First-principles data

Compound  Space group  System  Method  Remark  Result  expt.
W2Mo2Se3Te5  No. 156  -  r2SCAN+rVV10  doubtful: it includes the strain energy of another functional's geometry  energy of formation -0.3 eV per atom  -
beta-tungsten monoboride  No. 63  -1.6% [010] uniaxial strain  GGA-PBEsol  -  calculated band gap 0.0 eV  unstrained WB (β, orthorhombic Bf CrB-type, Cmcm): band gap 0 eV (metallic, no gap)
TaZnTl2  No. 123  -  WC  doubtful: it includes the strain energy of another functional's geometry  energy of formation 0.6 eV per atom  -
KTlO  No. 12  +1.6% [100] uniaxial strain  HSE12s  -  calculated band gap 1.8 eV  -
RuPtAgAl  No. 216  -  HSE06  doubtful  lowest optical phonon at the zone centre (negative if imaginary) 121.4 cm⁻¹  -
MoIr  Pnma  -3% uniaxial strain along [001]  r²SCAN  -  density of states within about 0.4 eV of the Fermi level 0.732 states/eV per atom; energy relative to the unstrained cell 19.41 meV/atom; uniaxial stress, positive in tension -13.86 GPa  -
CdHg3Zn4Se8  No. 156  -  HSE06  -  calculated band gap 0.7 eV  -
Al2InGaSe2S2  P1  -  mTASK  -  calculated band gap 3.2 eV  -
Li6PO5I  F-43m  -  r²SCAN  -  volume 11 Å³ per atom  -
MnCoCd2  P4/mmm  -  PET-OMat-S (machine-learned potential)  -  energy of formation 0.3 eV per atom  -
titanium(IV) oxide (TiO2)  No. 88  lattice parameters set to NbO2 values  optPBE-vdW  -  mean electron mass 1.32 electron masses  unstrained TiO2 (anatase, I41/amd): electron mass 1 m_e (approximate)
ZrFePt4  No. 216  -  r²SCAN  -  volume 17 Å³ per atom  -
CuAg3Si2Se6  No. 1  -  GGA-PBEsol  -  volume 23 Å³ per atom  -
ordered SnSe0.25S0.75  No. 6  under biaxial strain of -3.6% in the (010) plane  GGA-PBEsol  -  calculated smallest direct gap 0.539 eV  SnSe0.25S0.75 (alloy, orthorhombic, Pnma): smallest direct gap 1.2 eV (film, UV-Vis transmission)
Li2PbGeSe4  No. 121  -  PET-OMat-S (machine-learned potential)  -  energy of formation -0.7 eV per atom  -
Ru4Rh2NiAl7  No. 12  -  GGA-PBEsol  -  density 7.869 g/cm³; mean distance to the nearest neighbour 2.537 Å; lattice constant a 12.54 Å; lattice constant b 4.182 Å; lattice constant c 8.867 Å; β of the conventional cell 128.9 °  -
Cd3Hg5S4Se4  No. 156  -  Stillinger-Weber (force field)  -  elastic constant C44 23.18 GPa; Poisson's ratio (Hill average) 0.307; longitudinal speed of sound in a polycrystal 3.655 km/s; transverse speed of sound in a polycrystal 1.928 km/s; elastic Debye temperature 215.4 K  -
Nb2Ir5Mn  No. 38  -  PET-OMat-S (machine-learned potential)  -  bulk modulus 212 GPa  -
InMnVF6  No. 149  -1.2% [11-20] uniaxial strain  r²SCAN  -  volume 17 Å³ per atom  -
GeS  P4/nmm  -  HSE06  -  median energy of the optical transitions 2.947 eV  -
YRu3Si2  No. 191  under biaxial strain of +2% in the (10-10) plane, other dimensions fixed  optB88-vdW  doubtful  density of states within about 0.2 eV of the Fermi level 0.989 states/eV per atom  -
Ru3CoNiCu5  No. 99  under 8 GPa pressure  r²SCAN  doubtful  volume 12 Å³ per atom  -
Sn2HfPbO6  R3  -  HSE06  -  calculated band gap 1.7 eV  -
Ba3BiAs4  No. 71  +1.5% [001] uniaxial strain  SevenNet-l3i5 (machine-learned potential)  -  volume 34 Å³ per atom  -
BaPbHgO2Cl2  No. 8  -  HSE06  -  lattice constant a 11.88 Å; lattice constant b 4.085 Å; lattice constant c 8.080 Å; density 6.412 g/cm³; mean distance to the nearest neighbour 2.472 Å; β of the conventional cell 121.1 °  -
Li2CaAsP  No. 107  -  PET-MAD-S 1.6 (machine-learned potential)  without LO-TO splitting  top optical phonon 426 cm⁻¹  -
UPdSb  No. 194  -  PBEsol+SOC  -  largest spin moment on one atom 2.031 μB; largest orbital moment on one atom, in size 0.811 μB  -
La2TaPt4Si3  No. 115  -  vdW-DF3-opt2  -  volume 19 Å³ per atom  -
D019 Fe3Ga  P63/mmc  -2% biaxial strain in the (0001) plane  GGA-PBEsol  -  net moment 1.5 μB per atom  -
Hf3ZrSb2As2  No. 164  under biaxial strain of +3% in the (10-10) plane, other dimensions fixed  PET-OMAD-S (machine-learned potential)  -  energy relative to the unstrained cell 28.73 meV/atom; mean in-plane stress, positive in tension 6.826 GPa  -
VNi7  Fm-3m  -  GGA-PBEsol  -  density of states within about 0.2 eV of the Fermi level 1.302 states/eV per atom; spin polarisation near the Fermi level -33.12 %; shear modulus (Hill average) 103.5 GPa; Young's modulus (Hill average) 270.6 GPa; elastic constant C11 314.0 GPa; elastic constant C12 194.8 GPa  -
MgLa3O  Pm-3m  -1% uniaxial strain along [001]  GGA-PBEsol  -  volume 26 Å³ per atom  -